GaAl3O6 in Pna21 by DFT-r2SCAN => largest eigenvalue of κ_lat (r2SCAN, phonon BTE, T = 300 K) 7.84 W/m·K
Ag2AuGe2Si3P6 in Cm by strained cells' stresses (r²SCAN) => P-wave modulus M as provided to AMSET 145 GPa
orthorhombic Zn4In2As3I5 in No. 25 by DFT-r2SCAN => shear modulus G 15 GPa, Young's modulus 39 GPa
cubic lithium indium antimonide (Li2InSb) in No. 225 by r²SCAN+rVV10 => formation enthalpy -0.4 eV/atom
monoclinic magnesium aluminum titanium nitride (MgAl2TiN4) in No. 7 by DFT-r2SCAN => shear modulus G 89.1 GPa, Young's modulus 229 GPa
Si3O6S in Cm by r²SCAN+rVV10 => density 1.79 g cm⁻³, formation energy with respect to competing phases 65 meV/atom, E_coh 6.15 eV/atom
monoclinic Li4Al8Nb3VN16 in No. 4 by DFT-r2SCAN => atomic volume 11 Å³ per atom
monoclinic barium mercury sulfide (BaHgS2) in No. 12 by DFT-PBEsol => formation enthalpy -1.1 eV/atom
pseudolyonsite (Cu3V2O8) by r²SCAN+U => bulk modulus B 84 GPa [expt.: Cu3V2O8 (P-1): bulk modulus = 52 GPa (high-pressure synchrotron X-ray diffraction)]
Ta2Ni2InGa in P-4m2 by DFT-HSE06 => calculated energy band gap 0.3 eV
BiCdO2I in Pnma by HSE06+D3 => net magnetic moment μ 0.0 μ_B/atom
SiTeSe in C2/m by r²SCAN+rVV10 => density 4.11 g cm⁻³, formation energy with respect to competing phases 32 meV/atom, E_coh 3.60 eV/atom
CaDyTiNbO4N2 in Pc by r²SCAN with the gap of HSE06, with independent particles => film extinction coefficient at 193 nm 1.29, real part of the film's complex refractive index at 193 nm 2.20
monoclinic zinc cobalt oxide (ZnCo2O4) in No. 10 by r²SCAN, quasi-harmonic to first order => average linear CTE at room temperature (r2SCAN) 10.6 10⁻⁶/K, average linear thermal expansion coefficient from 300 to 1000 K calculated with r2SCAN 12.1 10⁻⁶/K, average Grüneisen parameter at room temperature (r2SCAN) 1.63, constant-volume thermal pressure coefficient at room temperature from the r2SCAN functional 5.13 MPa/K
monoclinic ordered Mg0.5Cd0.5Sb in No. 14, temperature: 300 by Boltzmann equation in r²SCAN+rVV10 => orientation-averaged phonon thermal conductivity at room temperature from r²SCAN Boltzmann transport calculations 1.63 W/m·K, lattice thermal conductivity along the least conductive direction at room temperature (BTE, r2SCAN) 1.50 W/m·K, anisotropy factor κ_lat(max)/κ_lat(min) at room temperature from the BTE with the r2SCAN meta-GGA 1.19, average phonon linewidth-to-frequency ratio at room temperature from the Boltzmann transport equation with r2SCAN 3.29 %, fractional contribution of intermode tunnelling to κph at room temperature from the phonon Boltzmann equation in r2SCAN 7.53 %
orthorhombic lithium barium indium sulfide (LiBaInS3) in No. 63 by vdW-DF3-opt2 => formation enthalpy -1.4 eV/atom
triclinic ordered LiW2O4I1.5Br3.5 in No. 2 by r²SCAN+rVV10 => bulk modulus B 37 GPa
Be5PtTe6 in P-4m2 by DFT-r2SCAN => atomic volume 23 Å³ per atom
Mo2SiAs in P-6m2, (10-12) surface by DFT-PBEsol => surface energy 2.3 J/m²
monoclinic Ca2(O2)F2 in No. 15 by DFT-HSE06 => calculated minimum vertical gap between the valence and conduction bands 6.28 eV
rhombohedral ordered Ga0.75Al1.25O3 in No. 146, temperature: 300 by Boltzmann equation in r²SCAN => orientation-averaged phonon thermal conductivity at room temperature from r²SCAN Boltzmann transport calculations 15.54 W/m·K, lattice thermal conductivity along the least conductive direction at room temperature (r2SCAN) 14.4 W/m·K, anisotropy factor κ_lat(max)/κ_lat(min) at room temperature from the BTE with the r2SCAN meta-GGA 1.24, average phonon linewidth-to-frequency ratio at room temperature from the Boltzmann transport equation with r2SCAN 1.14 %, fractional contribution of intermode tunnelling to κph at room temperature from the phonon Boltzmann equation in r2SCAN 4.61 %
orthorhombic rubidium thallium cadmium selenide (RbTlCdSe3) in No. 63 by r²SCAN+rVV10 => density 6.00 g cm⁻³, formation energy with respect to competing phases 87 meV/atom, E_coh 2.80 eV/atom
monoclinic mercury molybdenum selenide (HgMo3Se6) in No. 12 by r²SCAN+rVV10 with the gap of HSE06, with independent particles => maximum principal index of refraction at λ = 1550 nm 4.03
cubic thorium ruthenium arsenide (Th4Ru7As6) in No. 229 by DFT-PBEsol => net magnetic moment μ 0.0 μ_B/atom
ilmenite FeTiO3(0001) surface by DFT-r2SCAN => ionization energy 4.0 eV
hexagonal CaB2O4 in No. 173 by DFT (LDA) => density 3.46 g cm⁻³ [expt.: CaB2O4 (calciborite, Pccn): density = 2.88 g/cm³ (measured specific gravity)]
hexagonal LiZnGa intermetallic in No. 194 by DFT-r2SCAN => width of the spectral range with hyperbolic behavior 0.00 eV, CIE 1976 a,b chroma 3, color coordinate L* 84, CIE a* 2, b* -2, smallest principal plasma frequency ħω_p 6.43 eV
orthorhombic yttrium cobalt nitride (Y4CoN5) in No. 71 by DFT-r2SCAN => shear modulus G 121 GPa, Young's modulus 297 GPa
ZnBeTe2 in I-42d by DFT-HSE06 => calculated minimum vertical gap between the valence and conduction bands 2.85 eV, calculated band-gap energy (incl. SOC) 2.46 eV, density 5.38 g cm⁻³, formation energy with respect to competing phases 11 meV/atom
orthorhombic bismuth antimonide (BiSb) in No. 51 by r²SCAN+rVV10 => atomic volume 33 Å³ per atom
trigonal silver gold indium antimonide (AgAuInSb) in No. 156 by DFT (LDA) => density 10.33 g cm⁻³, formation energy with respect to competing phases 35 meV/atom, DOS(EF) 0.32 per eV per atom
orthorhombic Ir2GeTe(110) surface in No. 26 by r²SCAN+rVV10 => work function 4.7 eV